DFT results

cubic HfW [Pm3̄m], biaxially strained by +2.4% in the (110) plane by GGA-PBEsol => lowest zone-center optical phonon frequency (negative if imaginary) 145.2 1/cm
orthorhombic MoAg [Cmmm] by r²SCAN => formation energy 0.54 eV/atom
GeSb2SeTe3, sheet by PBE0@PBE (remark: doubtful) => E_vac − E_VBM 6.12 eV
monoclinic Sn₂GeSeTe₂ [P2₁/m] by PBE0@PBE (remark: doubtful: the step to a band edge, which was taken from another method's bands, may not hold here) => calculated E_gap 0.86 eV
trigonal ordered Sn₀.₂Si₀.₈C [P3m1] by GGA-PBEsol => static k value 11.1
tetragonal lithium calcium silicate (Li₂CaSiO₄) [I4̄2m], at p = 5 GPa by GGA-PBE => calculated E_gap 5.83 eV
cubic manganese (Mn) [Im3̄m] by GGA-PBEsol => highest spin magnetic moment among all atomic sites 0.704 Bohr magnetons; vs measured: Mn (I-43m): ordered moment 0.6 μB (for Mn)
monoclinic MgZnSi₂N₄ [Pc], [010]–[001] shear strain: +1.8% by PET-MAD-S 1.6 (machine-learned potential) => E_strain 1.217 meV atom⁻¹, tangential stress 2.088 GPa
Fe2CuNi5 [Pmmm], +0.5% biaxial strain in the (001) plane by GGA-PBE => d_max from Cu to its first coordination shell 2.561 angstrom, strain perpendicular to the (001) plane -0.605 %
Pb4S3Te [P1] by LDA => V/N 27.1 Å^3/atom
orthorhombic ordered Sn₀.₅Si₀.₅O₂ [Cmmm], biaxially strained by -1.5% in the (100) plane by MACE-MPA-0 (machine-learned potential) => lowest zone-center optical phonon frequency (negative if imaginary) 138.9 1/cm
monoclinic MgZn₂O₃ [P2₁/m] by LDA+U (remark: doubtful: it includes the strain energy of another functional's geometry) => total energy with respect to the P2/m-ordered phase 2.252 meV atom⁻¹